Computed values

r²SCAN gives Mn2CoO6 [No. 136] a maximum local magnetic moment of 2.33 μ_B, a saturation magnetic polarisation Js of 0.00 T and an energy by which FM order is favored over the best competing order of -28 meV per magnetic atom. r²SCAN+U gives V2FeO4 [No. 141] a maximum local magnetic moment of 3.32 μ_B, a saturation magnetic polarisation Js of 0.00 T and an energy by which FM order is favored over the best competing order of -38 meV per magnetic atom. In the lab, V2FeO4 (spinel, Fd-3m) shows a saturation moment per atom of 0.279 μB (4.2 K). r²SCAN gives Rh3EuB2 [No. 191] a maximum local magnetic moment of 6.74 μ_B, a saturation magnetic polarisation Js of 1.01 T, an absolute value of the spin polarization at EF of 41 % and an energy by which FM order is favored over the best competing order of 11 meV per magnetic atom. Experimentally, Rh3EuB2 (phase not stated) has a saturation moment per atom of 0.0933 μB (ground state). r²SCAN+U gives CuCrO2 [R-3m] a maximum local magnetic moment of 2.44 μ_B, a saturation magnetic polarisation Js of 0.00 T and an energy by which FM order is favored over the best competing order of -6 meV per magnetic atom. In the lab, it shows an ordered moment of 2.8 μB (for Cr, give or take 0.2, the largest moment of an elliptical helix, at 5 K, by neutron diffraction, on a single crystal). r²SCAN+rVV10 gives Rb2CoS2 [Ibam] a maximum local magnetic moment of 2.26 μ_B, a saturation magnetic polarisation Js of 0.00 T and an energy by which FM order is favored over the best competing order of -108 meV per magnetic atom. r²SCAN+rVV10 predicts that ReCsF4 [No. 140] has a maximum local magnetic moment of 1.81 μ_B, a saturation magnetic polarisation Js of 0.00 T and an energy by which FM order is favored over the best competing order of -32 meV per magnetic atom. r²SCAN+U predicts that WCrCl6 [No. 10] has a maximum local magnetic moment of 2.67 μ_B and a saturation magnetic polarisation Js of 0.00 T. r²SCAN predicts that IrOF3 [No. 9] has a maximum local magnetic moment of 0.78 μ_B, a saturation magnetic polarisation Js of 0.00 T and an energy by which FM order is favored over the best competing order of -8 meV per magnetic atom. r²SCAN predicts that Fe5Ge2Te2 [No. 164] (remark: the magnetic order is undecided) has a maximum local magnetic moment of 2.87 μ_B, a saturation magnetic polarisation Js of 0.84 T, an absolute value of the spin polarization at EF of 14 % and an energy by which FM order is favored over the best competing order of 1 meV per magnetic atom. r²SCAN predicts that SnMn [No. 194] (remark: the magnetic order is undecided) has a maximum local magnetic moment of 3.61 μ_B, a saturation magnetic polarisation Js of 0.91 T, an absolute value of the spin polarization at EF of 4 % and an energy by which FM order is favored over the best competing order of 0.0 meV per magnetic atom. r²SCAN+U predicts that CrLi3Cl6 [No. 12] (remark: the magnetic order is undecided) has a maximum local magnetic moment of 2.75 μ_B, a saturation magnetic polarisation Js of 0.17 T and an energy by which FM order is favored over the best competing order of 0.0 meV per magnetic atom. PBE gives NaO2 [P21/c] a maximum local magnetic moment of 0.31 μ_B, a saturation magnetic polarisation Js of 0.28 T and an absolute value of the spin polarization at EF of 100 %. r²SCAN predicts that CoLuC [No. 131] has a maximum local magnetic moment of 1.26 μ_B and an absolute value of the spin polarization at EF of 0.0 %. r²SCAN predicts that La3Pt2Ge5 [Cmcm] (remark: the magnetic order is undecided) has a maximum local magnetic moment of 0.18 μ_B, a saturation magnetic polarisation Js of 0.00 T, an absolute value of the spin polarization at EF of 0.0 % and an energy by which FM order is favored over the best competing order of -1 meV per magnetic atom. r²SCAN+U gives CrPbF4 [No. 127] (remark: the magnetic order is undecided) a maximum local magnetic moment of 3.08 μ_B, a saturation magnetic polarisation Js of 0.51 T and an energy by which FM order is favored over the best competing order of 0.0 meV per magnetic atom. r²SCAN gives K3Ag3F13 [P-1] (remark: the magnetic order is undecided) a maximum local magnetic moment of 0.39 μ_B, a saturation magnetic polarisation Js of 0.04 T and an energy by which FM order is favored over the best competing order of 0.0 meV per magnetic atom. r²SCAN+U gives ordered inverse spinel FeLi2Cl4 a maximum local magnetic moment of 3.61 μ_B, a saturation magnetic polarisation Js of 0.00 T and an energy by which FM order is favored over the best competing order of -1 meV per magnetic atom. PBE predicts that Al3FeHo3Si2 [No. 189] (remark: 4f moments left out) has a maximum local magnetic moment of 0.94 μ_B, a saturation magnetic polarisation Js of 0.00 T, an absolute value of the spin polarization at EF of 0.0 % and an energy by which FM order is favored over the best competing order of -13 meV per magnetic atom. r²SCAN+U predicts that Cr3Ga2O8 [No. 2] (remark: the magnetic order is undecided) has a maximum local magnetic moment of 2.30 μ_B, a saturation magnetic polarisation Js of 0.00 T and an energy by which FM order is favored over the best competing order of -1 meV per magnetic atom. r²SCAN+U predicts that Fe5Li4Rb10O20 [No. 36] (remark: the magnetic order is undecided) has a maximum local magnetic moment of 2.33 μ_B and a saturation magnetic polarisation Js of 0.25 T. r²SCAN predicts that NiFeYGeSi [No. 44] has a maximum local magnetic moment of 2.16 μ_B, a saturation magnetic polarisation Js of 0.00 T, an absolute value of the spin polarization at EF of 0.0 % and an energy by which FM order is favored over the best competing order of -40 meV per magnetic atom. PBEsol gives U3NbSb5 [P63/mcm] a maximum local magnetic moment of 2.01 μ_B, a saturation magnetic polarisation Js of 0.37 T, an absolute value of the spin polarization at EF of 69 % and an energy by which FM order is favored over the best competing order of 13 meV per magnetic atom. r²SCAN gives Be2Mn2La [No. 139] a maximum local magnetic moment of 3.65 μ_B, a saturation magnetic polarisation Js of 0.00 T, an absolute value of the spin polarization at EF of 0.0 % and an energy by which FM order is favored over the best competing order of -29.1 meV per magnetic atom. r²SCAN+U gives CrO5S [No. 15] a maximum local magnetic moment of 1.81 μ_B, a saturation magnetic polarisation Js of 0.29 T, an absolute value of the spin polarization at EF of 100 % and an energy by which FM order is favored over the best competing order of 1 meV per magnetic atom. r²SCAN+rVV10 gives GdTlS2 [No. 166] a maximum local magnetic moment of 6.97 μ_B, a saturation magnetic polarisation Js of 0.00 T and an energy by which FM order is favored over the best competing order of -3 meV per magnetic atom. r²SCAN predicts that V2GdFrO7 [No. 160] (remark: the magnetic order is undecided) has a maximum local magnetic moment of 6.85 μ_B, a saturation magnetic polarisation Js of 0.36 T and an energy by which FM order is favored over the best competing order of 0.0 meV per magnetic atom. r²SCAN predicts that LiTiO2 [I41/amd] has a maximum local magnetic moment of 0.29 μ_B, a saturation magnetic polarisation Js of 0.00 T and an energy by which FM order is favored over the best competing order of -5 meV per magnetic atom. r²SCAN predicts that SrCrF4 [I4/mcm] has a maximum local magnetic moment of 3.04 μ_B, a saturation magnetic polarisation Js of 0.53 T and an energy by which FM order is favored over the best competing order of 0.0 meV per magnetic atom. r²SCAN+U predicts that KNiRuO4 [P21/m] (remark: the magnetic order is undecided) has a maximum local magnetic moment of 1.56 μ_B, a saturation magnetic polarisation Js of 0.12 T, an absolute value of the spin polarization at EF of 100 % and an energy by which FM order is favored over the best competing order of -118.4 meV per magnetic atom. r²SCAN predicts that NiK2O2 [No. 72] has a maximum local magnetic moment of 1.48 μ_B, a saturation magnetic polarisation Js of 0.00 T and an energy by which FM order is favored over the best competing order of -22 meV per magnetic atom. r²SCAN gives Mo2CuCsO8 [No. 164] (remark: the magnetic order is undecided) a maximum local magnetic moment of 1.11 μ_B, a saturation magnetic polarisation Js of 0.10 T and an energy by which FM order is favored over the best competing order of 0.0 meV per magnetic atom. r²SCAN predicts that NiScH3 [No. 63] (remark: the magnetic order is undecided) has a maximum local magnetic moment of 0.49 μ_B, a saturation magnetic polarisation Js of 0.20 T, an absolute value of the spin polarization at EF of 41 % and an energy by which FM order is favored over the best competing order of 2 meV per magnetic atom.